Formula  Space group  Case  Theory  Remark  Result  expt.
Hf$_6$CN$_5$  P$\bar{3}$m1  +1% uniaxial strain along [1-100]  PET-OMat-S (machine-learned potential)  -  atomic volume 11.9 A^3/atom  -
NiSi  Pmmn  +1.5% biaxial strain in the (001) plane  r2SCAN  -  near-Fermi-level density of states (DOS, window half-width ≈ 0.2 eV) 0.276 states/eV per atom; mean carrier speed at the Fermi energy 5.962 10⁵ m/s  -
WS3  Pm-3m  -2.4% biaxial strain in the (111) plane  optB88-vdW  -  calculated energy gap 0.00 eV  -
Cr3Hf2ZrN6  Amm2  +4.5% shear strain between [010] and [100]  PBE  -  net spin moment 0.67 Bohr magnetons per atom  -
TaIrO4  P21/c  -  r2SCAN+D3(BJ)-ATM  -  atomic volume 10.2 A^3/atom  -
WMoS$_4$  -  free-standing 2D crystal, +0.5% biaxial strain in its plane  MACE-MPA-0+D3(BJ) (machine-learned potential)  -  frequency of the lowest Γ-point optical mode (negative values denote imaginary frequencies) 129.5 cm-1  -
rutile HfO2  P42/mnm  -  revPBE  -  calculated minimum vertical band gap 3.989 eV  HfO2 (monoclinic, P21/c): smallest direct gap 5.61 eV (powder, 300 K, diffuse reflectance)
Hf2SSe2Te  -  sheet, +1.6% biaxial strain in its plane  PBEsol  -  electron work function 4.99 eV  -
3R-WS2  R3m  +2.4% shear strain between [1-100] and [0001]  LDA  -  strain energy 0.841 meV/atom; shearing stress (τ) 0.673 GPa  -
Mg$_5$In  P$\bar{6}$2m  -  LDA  doubtful  near-Fermi-level density of states (DOS, window half-width ≈ 0.2 eV) 0.415 states/eV per atom  -
SnSSe  P$\bar{3}$m1  +1% biaxial strain in the (0001) plane  PET-MAD-S 1.6+D3(BJ) (machine-learned potential)  -  strain energy 2.199 meV/atom; average in-plane stress (tensile positive) 1.411 GPa  -
BaPbZr2O6  Pmm2  +0.8% uniaxial strain along [001]  PBE0@PBE  -  calculated minimum vertical band gap 5.685 eV  -
Cu$_4$InGa$_3$O$_8$  C2/m  -  revPBE  doubtful  hole effective mass (harmonic mean over directions) 3.200 m_e  -
LiNbO$_3$ (LN)  R$\bar{3}$  R3 order with 57% unlike pairs  SevenNet-0 (machine-learned potential)  -  formation energy -2.42 eV per atom  LiNbO3 (rhombohedral, R3c): formation enthalpy -1342 kJ/mol, or -2.782 eV/atom (powder, 298 K, oxide melt solution calorimetry with thermochemical cycle)
TiVSi2  Pmm2  -  MACE-MPA-0 (machine-learned potential)  -  bulk modulus B 153 GPa  -
Hf$_2$ZrNbO$_8$  Pmm2  +0.75% biaxial strain in the (001) plane  revTPSS  -  calculated energy gap 0.00 eV  -